Calculated properties

zirconium nitride ZrN [P6₃/mmc] / r2SCAN (remark: doubtful) / average electron speed at the Fermi level 4.682 10⁵ m/s
ZrGeSi2Se8 [I-4] / PBEsol / V/N 21.9 Å3/atom
magnesium zinc oxide Mg₄Zn₃O₇ [Cm], -3% uniaxial strain along [001] / PBEsol / V/N 9.4 Å3/atom
Ca6PSbCl6 [P4/mmm] / PET-OMAD-S (machine-learned potential) / V/N 27.2 Å3/atom
In3P2As [Imm2] / LDA (remark: doubtful: the gap is so narrow that the bands may be inverted) / reciprocal of the direction-averaged inverse hole effective mass 0.055 mₑ
scandium indium nitride ScInN₂ [R3̄m] / PBEsol / compression modulus 196 GPa
NaBiTeSe [P3m1], P3m1 order with 67% unlike pairs / r2SCAN (remark: doubtful: it includes the strain energy of another functional's geometry) / total energy minus that of the P3m1 configuration in which 33% of pairs are unlike -18.60 meV/atom
intermetallic Ni₂Cu₃Co₃ [P6̄m2] / EAM (force field) (remark: without LO-TO splitting) / highest phonon wavenumber at q = 0 (without LO–TO splitting) 299 cm^-1
cotunnite-type ZrO2 [Pnma] / rigid-ion Morse (force field) / V/N 10.4 Å3/atom; vs experiment: ZrO2 (P21/c): volume 11.74 Å³/atom (diffraction)
BaSrTi2O6 [Fm-3m] / PBE / length of lattice vector a 7.969 Å / density ρ 5.468 g/cc / average nearest-neighbor distance 2.157 Å / shortest Sr–X distance (X in the first shell) 2.818 Å / largest Sr–ligand distance in the first coordination shell 2.818 Å
Co₃Ti₃Ge₂Si [P6̄2m] / r2SCAN / DOS within ~0.2 eV of E_F 0.637 states/eV per atom / degree of spin polarisation around E_F 13.61 % / largest on-site spin moment 0.419 μ_B
DyTbNi2Sb2 [P63/mmc] / PBE / V/N 21.1 Å3/atom
Hf2SnGeO8 [Cm] / r2SCAN (remark: doubtful) / reciprocal of the direction-averaged inverse hole effective mass 5.150 mₑ
Bi2FeAlO6 [R3] / PBE / V/N 12.3 Å3/atom
W2Mo2S5Se3 [P3m1], +1.2% biaxial strain in the (0001) plane / rVV10 (remark: without LO-TO splitting) / highest phonon wavenumber at q = 0 (without LO–TO splitting) 413 cm^-1
HgTe [P3221] / PBE / compression modulus 15 GPa; vs experiment: HgTe (zincblende, F-43m): bulk modulus 42.3 GPa
SiNbCN [R3m] / PBEsol / density ρ 6.519 g/cc / average nearest-neighbor distance 2.041 Å / length of lattice vector a 2.874 Å / length of lattice vector c 15.70 Å / ⟨d⟩ from the Si site to its 6 NNs 1.986 Å
AsTaSe₄ [Cmmm] / MACE-MPA-0 (machine-learned potential) / V/N 25.1 Å3/atom
Li₆CSe [P6̄m2], at 3 GPa / PBEsol / DOS within ~0.2 eV of E_F 0.106 states/eV per atom
intermetallic Ag₂CuSn [Pm] / LDA / formation enthalpy 0.06 eV per atom
RbKNb2O6 [P4/mmm], -1.6% uniaxial strain along [001] / PBEsol / E_strained − E_unstrained 4.152 meV/atom / longitudinal stress in uniaxial tension (+) or compression (−) -6.590 GPa
Mg2ZrSiO6 [R3] / PBE (remark: doubtful) / reciprocal of the direction-averaged inverse hole effective mass 2.618 mₑ
indium gallium zinc oxide InGaZnO₄ [R3m] / PBE / length of lattice vector a 3.361 Å / length of lattice vector c 26.15 Å / density ρ 6.114 g/cc / average nearest-neighbor distance 2.012 Å / shortest Zn–X distance (X in the first shell) 2.001 Å / largest Zn–ligand distance in the first coordination shell 2.024 Å; vs experiment: InGaZnO4 (R-3m): density 6.1 g/cm³ (single crystal, epitaxial film, X-ray reflectivity)
InTi₂C MAX phase, at 3 GPa / PBEsol / length of lattice vector a 3.088 Å / length of lattice vector c 13.92 Å / density ρ 6.430 g/cc / average nearest-neighbor distance 2.315 Å / shortest Ti–X distance (X in the first shell) 2.097 Å / largest Ti–ligand distance in the first coordination shell 2.097 Å; vs experiment: InTi2C (211 MAX phase, hexagonal, P63/mmc) at ambient pressure: a = 3.133, c = 14.1 Å (powder, 300 K, synchrotron XRD); InTi2C (P63/mmc) at ambient pressure: density 6.19 g/cm³ (X-ray diffraction)
chromium oxide Cr₂O₃ [R3̄c], -3% biaxial strain in the (0001) plane / PBEsol / largest on-site spin moment 2.330 μ_B / E_strained − E_unstrained 13.10 meV/atom / mean in-plane stress (negative in compression) -7.252 GPa; vs experiment: unstrained Cr2O3 (corundum, R-3c): ordered moment 2.76 μB (for Cr)
η-Sn₄Au [Ccce], -3.6% biaxial strain in the (100) plane, other dimensions held / PBE / average nearest-neighbor distance 2.835 Å / shortest Sn–X distance (X in the first shell) 2.835 Å / largest Sn–ligand distance in the first coordination shell 3.004 Å
manganese mercury sulfide MnHg₂S₃ [I4̄m2] / PBE / largest on-site spin moment 4.279 μ_B
copper indium aluminum oxide Cu₂InAlO₄ [C2/m] / SevenNet-0 (machine-learned potential) / V/N 12.3 Å3/atom
Ge₆SiC₅ [Cm] / LDA / DOS within ~0.4 eV of E_F 0.207 states/eV per atom
L12 FeNi₃, on the lattice of Ni3Al / PBEsol / DOS within ~0.2 eV of E_F 0.767 states/eV per atom / degree of spin polarisation around E_F -59.09 % / G_H 98.62 GPa / Hill Young's modulus E_H 253.3 GPa / elastic stiffness constant C11 279.9 GPa / elastic stiffness constant C12 153.3 GPa; vs experiment: unstrained FeNi3 (Pm-3m): C11 246 GPa (298 K), C12 153.8 GPa (rectangular parallelepiped resonance)
BiSbTe₃ [R3m] / LDA / formation enthalpy 0.00 eV per atom
intermetallic La₂Co₃ [Cmce], +2% biaxial strain in the (001) plane, other dimensions held / PBEsol / average nearest-neighbor distance 2.614 Å / shortest La–X distance (X in the first shell) 2.930 Å / largest La–ligand distance in the first coordination shell 3.672 Å